DFT results

| Compound | Space group | Case | Functional | Remark | Highest-frequency Γ mode without LO–TO splitting [cm⁻¹] | lab value |
|---|---|---|---|---|---|---|
| monoclinic ordered SnS0.625Se0.125Te0.25 | P2/m | - | MACE-MPA-0 (machine-learned potential) | without LO-TO splitting | 213 | - |
| YInMn2O7 | Imma | - | DFT-HSE06 | without LO-TO splitting | 757 | - |
| monoclinic PdNb2O6 | C2/m | - | PET-OMat-S (machine-learned potential) | without LO-TO splitting | 793 | - |
| monoclinic Hf2TiRuO8 | C2/m | - | PET-OMat-S (machine-learned potential) | without LO-TO splitting | 762 | - |
| triclinic C17H22B10 | P-1 | at 1.5 GPa | PET-OMAD-S+D3(BJ) (machine-learned potential) | without LO-TO splitting | 3142 | - |
| orthorhombic Ni3Ag | Pmm2 | - | DFT-PBEsol | without LO-TO splitting | 277 | - |
| Y6HgIn5 | Cmmm | - | MACE-MPA-0 (machine-learned potential) | without LO-TO splitting | 152 | - |
| rhombohedral Hf3Nb2O10 | R-3m | - | PET-OMat-S (machine-learned potential) | without LO-TO splitting | 581 | - |
| tetragonal Hg2ZnTe3 | I4/mmm | - | DFT-PBEsol | without LO-TO splitting | 117 | - |
| trigonal ordered MoSSe0.5Te0.5 | P3m1 | -3% biaxial strain in the (0001) plane | DFT (LDA) | without LO-TO splitting | 450 | - |
| Ag2HfWO6 | Fm-3m | - | PET-OMat-S+D3(BJ) (machine-learned potential) | without LO-TO splitting | 928 | - |
| BaPb5 | P6/mmm | - | MACE-MPA-0 (machine-learned potential) | without LO-TO splitting | 94 | - |
| tetragonal Pt5PbGe | P4/mmm | - | DFT-PBEsol | without LO-TO splitting | 248 | - |
| orthorhombic NiAu4Cu3 | Pmmm | - | DFT-PBEsol | without LO-TO splitting | 214 | - |
| rhombohedral CoRh3Bi4S4 | R3 | - | PET-OMat-S (machine-learned potential) | without LO-TO splitting | 300 | - |
| Ga3B2SbN3As3 | P31m | - | MACE-MPA-0 (machine-learned potential) | without LO-TO splitting | 560 | - |
| orthorhombic SnPtSe4 | Imma | - | PET-OMat-S (machine-learned potential) | without LO-TO splitting | 220 | - |
| monoclinic Ir4In3Sn3 | P2/m | - | DFT-PBEsol | without LO-TO splitting | 203 | - |
| Ag6O2ClBr | Cmmm | - | WC | without LO-TO splitting | 418 | - |
| RbInI4O12 | C2 | - | MACE-MPA-0 (machine-learned potential) | without LO-TO splitting | 777 | - |
| hcp Lu | - | -1.5% uniaxial strain along [11-20] | vdW-DF2 | without LO-TO splitting | 115 | - |
| trigonal Hf2LiNi3Al2 | P3m1 | - | MACE-MPA-0 (machine-learned potential) | without LO-TO splitting | 483 | - |
| cubic Ba2IrZnSe6 | Fm-3m | - | DFT-PBEsol | without LO-TO splitting | 244 | - |
| monoclinic HfZrPtS6 | Cm | - | rVV10 | without LO-TO splitting | 344 | - |
| rhombohedral Ni2AgSn4 | R-3m | - | PET-OMat-S (machine-learned potential) | without LO-TO splitting | 184 | - |
| rhombohedral LaMgPO | R-3m | - | MACE-MPA-0 (machine-learned potential) | without LO-TO splitting | 435 | - |
| tetragonal MgSn4Te5 | I4/m | - | MACE-MPA-0 (machine-learned potential) | without LO-TO splitting | 152 | - |
| rhombohedral Ca4PdSe6 | R-3c | - | DFT-PBEsol | without LO-TO splitting | 236 | - |
| Fe4CoMn4 | I4/mmm | - | SevenNet-l3i5 (machine-learned potential) | without LO-TO splitting | 323 | - |
| triclinic C6H4S4 | P-1 | at 2 GPa | rVV10 | without LO-TO splitting | 3162 | - |
| orthorhombic ordered Ta0.5Nb0.5W | Pmmm | - | SevenNet-0 (machine-learned potential) | without LO-TO splitting | 189 | - |
| MoP | P63/mmc | -2% biaxial strain in the (0001) plane | PET-OMat-S (machine-learned potential) | without LO-TO splitting | 469 | unstrained MoP (P-6m2): highest zone-centre phonon 409 cm⁻¹ (single crystal, Raman at room temperature) |